Simulation summary

GdBiV2O8 (I-4m2) by HSE => mean atomic volume 14.0 Å³/atom
Sr5Sn3 (I4/mcm) by r²SCAN => mean atomic volume 38.1 Å³/atom; vs measured: volume = 36.60 Å³/atom (diffraction)
HgZn2Te3 (Imm2) by HSE => mean atomic volume 30.9 Å³/atom
ZnGaPS (R3m) by HSE => mean atomic volume 20.2 Å³/atom
TiTaCu (P4/nmm) by r²SCAN => mean atomic volume 15.5 Å³/atom
Nb2Te4O13 (Pc) by r²SCAN => mean atomic volume 15.0 Å³/atom; vs measured: Nb2Te4O13 (P-1): volume = 14.45 Å³/atom (diffraction)
ZrFe4Al (F-43m) by r²SCAN => mean atomic volume 13.6 Å³/atom
CaLaCrTiO6 (Cm) by r²SCAN => mean atomic volume 11.5 Å³/atom
Sr2ZnMoO6 (P21/c) by r²SCAN => mean atomic volume 12.4 Å³/atom; vs measured: Sr2ZnMoO6 (I4/m): volume = 12.46 Å³/atom (diffraction)
Cs2PSe5 (P-1) by r2SCAN+rVV10 => mean atomic volume 34.6 Å³/atom
SrCaYBiO6 (P-1) by r²SCAN => mean atomic volume 14.3 Å³/atom
Ti5VFe4 (P4/mmm) by r²SCAN => mean atomic volume 13.3 Å³/atom
BaZr2O5 (C2/m) by r²SCAN => mean atomic volume 15.2 Å³/atom
Ba2CoWO6 (Fm-3m) by r²SCAN => mean atomic volume 13.3 Å³/atom; vs measured: volume = 13.33 Å³/atom (diffraction)
Zr6ZnIn5 (Cmmm) by r²SCAN => mean atomic volume 21.4 Å³/atom
KTaWO6 (Ima2) by r²SCAN => mean atomic volume 15.7 Å³/atom
Pd3Zn5 (P4/mmm) by r²SCAN => mean atomic volume 13.9 Å³/atom
BaMgF4 (Cmc2_1) by HSEsol => mean atomic volume 14.2 Å³/atom; vs measured: volume = 14.53 Å³/atom (250 K, diffraction)
Mo4Ni3 (P6/mmm) by r²SCAN => mean atomic volume 13.3 Å³/atom
LiLa2Ni4Ge3 (P4mm) by r²SCAN => mean atomic volume 17.4 Å³/atom
ErFe6Ga6 (Immm) by r²SCAN => mean atomic volume 14.1 Å³/atom
MgGeO3 (P2_1/c) by r²SCAN => mean atomic volume 11.3 Å³/atom; vs measured: MgGeO3 (C2/c): volume = 10.88 Å³/atom (293 K, diffraction)
Li2SrSiS4 (I-42m) by r2SCAN+rVV10 => mean atomic volume 20.2 Å³/atom
CaCu4As2 (R-3m) by r²SCAN => mean atomic volume 15.8 Å³/atom